Calculated properties

Crystal, Symmetry, Case, observed, Method, Remark, Result
trirutile-type nickel tantalate(100) surface, -, 9.5 Å thick film, -, r2SCAN+rVV10, -, surface energy 1.60 J/m²
hexagonal InAl2C(10-10) surface, "P63/mmc, no. 194", 8.1 Å thick film, -, DFT-PBEsol, -, mean distance to the nearest neighbour 2.167 Å; distance between the film's outermost nuclei 9.056 Å; shortest distance between two atoms 1.993 Å
Mg3Pb4Se7, C2/m, "neutral Mg vacancy (site 1 of 2), 42-atom cell, from the pure elements", -, DFT (r2SCAN), -, formation energy 3.40 eV
Rh2B, -, "(001) surface slab, approx. thickness 8 Å, Pd instead of the outermost Rh", -, DFT-PBEsol, -, work function 4.94 eV
tetragonal BaMgGa3(100) surface, "I-4m2, no. 119", 9.0 Å thick film, -, HISS, -, density of states within about 0.2 eV of the Fermi level 0.375 states/eV per atom
orthorhombic B2NP(100) surface, "Pmn21, no. 31", 4.3 Å thick film, -, hybrid DFT (HSE06), -, ionization potential 6.51 eV
hexagonal La3IrNi2Sn3, "P-62m, no. 189", -, -, MACE-MPA-0 (machine-learned potential), -, bulk modulus 80 GPa
tetragonal MoRh2Co(100) surface, "I4/mmm, no. 139", 7.5 Å thick film, -, DFT (LDA), -, density of states within about 0.2 eV of the Fermi level 1.402 states/eV per atom; spin polarisation near the Fermi level -20.87 %; largest spin moment on one atom 1.588 μB
tetragonal CdHg2S3, "I-4m2, no. 119", -, -, DFT-PBEsol, -, theoretical band gap 0.00 eV
orthorhombic Ca2MgCu4Ga3, "C222, no. 21", "Au-for-Cu substitution (site 2 of 3), site fraction 1/12", -, DFT (r2SCAN), -, lattice constant a 5.919 Å; lattice constant b 5.920 Å; lattice constant c 10.44 Å; mean distance from the doped site to its 4 nearest neighbours 2.562 Å; change in volume per atom 1.233 %
monoclinic Ba2CN2Br2(010) surface, "C2/m, no. 12", 6.9 Å thick film, -, DFT (LDA), -, ionization potential 4.67 eV
tetragonal Ga3Bi, "P4mm, no. 99", -, -, SG4, doubtful, density of states within about 0.4 eV of the Fermi level 0.481 states/eV per atom
ZrNiGe, Pnma, "(001) surface, 10.9 Å film", -, DFT (LDA), doubtful: it includes the strain energy of another functional's geometry, surface energy 2.67 J/m²
rhombohedral AgCu8, "R-3, no. 148", -, -, DFT (r2SCAN), -, formation energy 0.06 eV per atom
hexagonal LaNiGa, "P63/mmc, no. 194", -, -, DFT-PBEsol, -, density of states within about 0.2 eV of the Fermi level 0.896 states/eV per atom; elastic constant C11 100.4 GPa; elastic constant C12 112.5 GPa; elastic constant C13 67.27 GPa; elastic constant C33 64.92 GPa; elastic constant C44 8.39 GPa
rhombohedral Bi2Se2Te, "R3m, no. 160", "isolated sheet, 2 monolayers", "bulk Bi2Se2Te (alloy, R-3m): band gap = 0.25 eV (ARPES at 10-80 K)", r2SCAN+D3(BJ), -, theoretical smallest direct gap 0.707 eV